Simulation summary

SevenNet-l3i5 (machine-learned potential) gives nickel germanide (Ni2Ge) (No. 194) a cell volume per atom of 11.8 Å³ per atom.

HSEsol gives calcium lutetium sulfide (CaLuS2) (No. 123) a DOS within ~0.2 eV of EF of 0.212 states/eV per atom and a Fermi-surface average of vF of 10.56 10⁵ m/s.

DFT-r2SCAN predicts that ordered AlP0.5As0.5 (No. 26) (under 6 GPa pressure) has a lowest optical phonon frequency at Γ (imaginary shown as negative) of 72.33 cm-1, a lattice thermal conductivity at 300 K, averaged over x, y and z of 49.87 W m⁻¹ K⁻¹ and an orientation-averaged phonon thermal conductivity at 300 K for isotopically pure material of 49.87 W m⁻¹ K⁻¹.

r2SCAN+D3(BJ) gives orthorhombic SrZrO3 (No. 62) a cell volume per atom of 13.8 Å³ per atom. In experiments on SrZrO3 (Pnma), the volume is 13.79 Å³/atom (diffraction).

HSEsol+SOC predicts that intermetallic YAgSn (No. 187) has a computed energy gap of 0.00 eV.

DFT-r2SCAN gives Ag2SiSeTe2 (No. 36) a D_calc of 5.629 g/cm^3, an average nearest-neighbor distance ⟨dNN⟩ of 2.508 Å, a length of lattice vector a of 13.15 Å, a b of 7.513 Å, a c of 6.906 Å and a mean bond length between the Si site and its 4 nearest neighbours of 2.441 Å.

DFT-PBEsol predicts that CaBeSi2N4 (No. 82) has an average electron effective mass of 0.85 mₑ.

DFT-HSE06 gives intermetallic MgLaZn (No. 189) a computed energy gap of 0.00 eV.

DFT-r2SCAN predicts that barium palladium nickel silicide (BaPdNiSi) (No. 160) has a heat of formation of -0.55 eV/atom.

DFT-HSE06 predicts that BaAg2SiS2Te2 (No. 5) has a computed energy gap of 1.72 eV.

HSE03+SOC gives ordered CsK0.5Rb0.5Se (No. 115) an elastic stiffness c33 of 24.33 GPa, an elastic stiffness c44 of 3.94 GPa, a Poisson's ratio (Voigt–Reuss–Hill average) of 0.332, a polycrystalline longitudinal sound velocity of 2.520 km/s, a polycrystalline shear wave velocity of 1.263 km/s and a θD from elastic constants of 117.7 K.

SCAN predicts that GaB2N2P (No. 119) (-1% equibiaxial strain in (110)) has a cell volume per atom of 9.5 Å³ per atom.

evGW0@r2SCAN gives ordered Sn0.125Si0.875 (No. 8) (-0.8% equibiaxial strain in (001)) a computed smallest valence-to-conduction band gap at the same k-point of 1.131 eV.

AM05 predicts that Ba2Ca2SbTe2Cl (No. 139) has an average electron effective mass of 0.36 mₑ.

PBEsol+DMFT predicts that Zr2Ta2CoIrSi4 (No. 21) has a largest lasting magnetic moment of any d shell in the paramagnetic regime of 0.419 μ_B, a largest equal-time local magnetic moment of any d shell of 1.450 μ_B and a quasiparticle mass renormalisation of 1.178.

DFT-r2SCAN gives Ga3AsSb2 (P-4m2) a cell volume per atom of 26.7 Å³ per atom.